Calculated properties

orthorhombic YBC [Cmcm, orthorhombic] was studied in r²SCAN+rVV10, where its magnetic moment per atom equals 0.00 μ_B/atom.
The (331) surface of cubic VPd₆Sb [Fm3̄m, cubic] was studied in r²SCAN, where its E_surf equals 1.57 J m⁻².
cubic Ir₄Si₃ [I4̄3d, cubic] was studied in r²SCAN, where its formation energy equals -0.12 eV per atom.
δ-WN was studied in r²SCAN, where its atomic volume equals 10.2 Å^3/atom. As measured, WN (P-6m2) has a volume of 10.23 Å³/atom (diffraction).